Computed values

Measurements on unstrained C (Fd-3m) find a volume of 5.67 Å³/atom (323 K, diffraction). At the DFT-LDA level, carbon in R-3m (-2.4% biaxial strain in the (0001) plane) shows an average volume per atom of 8.3 Å³/atom.
At the MS2 level, hcp elemental silver (started as hcp) (remark: doubtful: it includes the strain energy of another functional's geometry) shows an E − E$_{fcc}$ of 6.62 meV atom⁻¹.